Ni$_2$Sc$_2$O$_5$ (space group P-1) by r2SCAN+U -> V/N 10 Å³ per atom
Ni$_4$Pd$_{13}$Sn$_3$ (space group Pmm2) by r2SCAN -> V/N 15 Å³ per atom
ferric oxide (space group I4$_1$/amd) by r2SCAN+U -> V/N 11 Å³ per atom [experimental value: Fe2O3 (R-3c): volume = 10.06 Å³/atom (diffraction)]
Nb$_3$N (space group C2/m) by r2SCAN -> V/N 15 Å³ per atom
Hf$_2$GeN$_4$ (space group Pnma) by r2SCAN -> V/N 12 Å³ per atom
Mn$_2$SBr$_2$ (space group I-4m2) by r2SCAN+rVV10 -> V/N 26 Å³ per atom
VNiC (space group Pma2) by r2SCAN -> V/N 10 Å³ per atom
Sr2YBiSe5 (space group C2/m), no spin by r2SCAN -> V/N 32 Å³ per atom
TaCoSi$_2$ (space group Immm) by r2SCAN -> V/N 13 Å³ per atom
RbScS2 (space group R-3m) by r2SCAN+rVV10 -> V/N 24 Å³ per atom [experimental value: volume = 23.98 Å³/atom (293 K, diffraction)]
MnFeAs$_2$ (space group Pmc2$_1$) by r2SCAN -> V/N 15 Å³ per atom
Ca$_2$Ag$_2$O$_3$ (space group Pmm2), spin-paired calculation by r2SCAN -> V/N 15 Å³ per atom
Be4HgZnP4 (space group P-4m2) by r2SCAN -> V/N 16 Å³ per atom
SrCoPdAs$_2$ (space group I-4m2) by r2SCAN -> V/N 20 Å³ per atom
Co2NbMoS6 (space group C2/m) by r2SCAN+rVV10 -> V/N 16 Å³ per atom
Sr3Nb2As4 (space group C2/m) by r2SCAN -> V/N 27 Å³ per atom
Y$_2$Cu$_2$MgS$_5$ (space group C2/m) by r2SCAN+rVV10 -> V/N 18 Å³ per atom
Cs$_{23}$Ca$_3$GdNi$_4$F$_{48}$ (space group Cm) by r2SCAN+U -> V/N 22 Å³ per atom
TiMoPt$_2$ (space group Pmma) by r2SCAN -> V/N 15 Å³ per atom
NaTaWN4 (space group Pna21) by r2SCAN -> V/N 17 Å³ per atom
Y$_2$Fe$_3$Os (space group R-3m) by r2SCAN -> V/N 17 Å³ per atom
LiGaTe2 (space group Pna21) by r2SCANh -> V/N 30 Å³ per atom
CuNiFeKrS4 (space group P1) by r2SCAN+rVV10 -> V/N 20 Å³ per atom
Co$_2$VSi (space group Fm-3m) by r2SCAN -> V/N 11 Å³ per atom
Sc$_3$Ti$_5$N$_8$ (space group R-3m) by r2SCAN -> V/N 10 Å³ per atom
Y$_3$Rh$_2$Sb$_3$ (space group R-3m) by r2SCAN -> V/N 24 Å³ per atom
magnesium sulfide (space group P6$_3$/m) by r2SCAN -> V/N 25 Å³ per atom [experimental value: MgS (Fm-3m): volume = 17.61 Å³/atom (diffraction)]
ZrAuTl (space group F-43m) by r2SCAN -> V/N 23 Å³ per atom
Sc$_2$SnTe$_4$ (space group C2/m), spin-paired calculation by r2SCAN+rVV10 -> V/N 31 Å³ per atom
NbGe6 (space group I4/mmm) by r2SCAN -> V/N 19 Å³ per atom
Pt$_3$P$_4$ (space group P2$_1$/c) by r2SCAN+rVV10 -> V/N 17 Å³ per atom
SrGe4 (space group R-3m) by r2SCAN -> V/N 25 Å³ per atom